Computed values

When CdMnO2 (R-3m) ((0001) in-plane biaxial strain of +0.75%) is calculated with MACE-MPA-0 (machine-learned potential) (remark: not the ground state), the volume is 12.7 Å³/atom.
When WAg (Pm-3m) is calculated with LDA, the volume is 15.7 Å³/atom.
We ran PBEsol on Li2Mg2CO (R3m) (under 1.5 GPa) and found that its volume is 11.1 Å³/atom.
When Sr2FeCoO6 (Fm-3m) is calculated with PBEsol, the volume is 10.8 Å³/atom.
When AlInN2 (R-3m) (uniaxial strain ∥ [0001]: +2.25%) is calculated with SCAN, the volume is 10.6 Å³/atom.
Experimentally, SiC (P63mc) has a volume of 10.36 Å³/atom (6-layer polytype, diffraction). When 6H-SiC is calculated with GFN1-xTB (tight binding), the volume is 11.3 Å³/atom.
We ran r²SCAN+D3(BJ) on GaS (P6_3/mmc) (initial structure: wurtzite) and found that its volume is 20.9 Å³/atom.
We ran PBEsol on Cu2InGaO4 (P-3m1) (uniaxial strain ∥ [0001]: +1%) and found that its volume is 12.3 Å³/atom.
In experiments on unstrained CuCl (P63mc), the volume is 21.25 Å³/atom (diffraction). We ran PW91 on wurtzite CuCl (uniaxial strain ∥ [1-100]: +1%) and found that its volume is 20.0 Å³/atom.
We ran SevenNet-l3i5 (machine-learned potential) on KLaTi2O6 (Amm2) and found that its volume is 12.3 Å³/atom.
We ran PBE on AgZn3 (P-6m2) ((0001) in-plane biaxial strain of +2.4%) and found that its volume is 16.1 Å³/atom.
When Hf2Zr3SiCN3 (Imm2) is calculated with PBEsol, the volume is 13.2 Å³/atom.
We ran PBE on Ag2PbTiO4 (I-4m2) and found that its volume is 14.4 Å³/atom.
When Nb2SSe3 (P-6m2) ((0001) in-plane biaxial strain of +0.5%) is calculated with GFN1-xTB (tight binding), the volume is 17.3 Å³/atom.
We ran Stillinger-Weber (force field) on CdHgSeTe (R3m) and found that its volume is 30.7 Å³/atom.
When SrTiO3 (I4/mcm) is measured, the volume is 11.84 Å³/atom (diffraction). When tetragonal SrTiO3 (I4/mcm) is calculated with LDA, the volume is 11.5 Å³/atom.
We ran SevenNet-0+D3(BJ) (machine-learned potential) on CdInAlO4 (R3m) (uniaxial strain ∥ [11-20]: -2%) and found that its volume is 12.4 Å³/atom.
When K2BiSbO6 (R3) ((10-10) in-plane biaxial strain of -1.5%) is calculated with MACE-MPA-0 (machine-learned potential), the volume is 16.5 Å³/atom.
When NaZnP (P6_3mc) is calculated with PBEsol, the volume is 22.0 Å³/atom.
When YTiO3 (Pnma) is measured, the volume is 11.55 Å³/atom (293 K, diffraction). When YTiO3 (Pm-3m) is calculated with MACE-MPA-0 (machine-learned potential), the volume is 11.8 Å³/atom.
We ran MACE-MPA-0 (machine-learned potential) on Zr3CN2 (Immm) and found that its volume is 12.5 Å³/atom.
We ran PET-OMat-S (machine-learned potential) on Cd2SeTe (P4/mmm) and found that its volume is 26.4 Å³/atom.
We ran PBEsol on Mg2HfSnO6 (P4/mmm) and found that its volume is 13.0 Å³/atom.
When Mg2SnSiN4 (I-4) ((100) in-plane biaxial strain of +1.5%) is calculated with PET-OMat-S (machine-learned potential), the volume is 12.7 Å³/atom.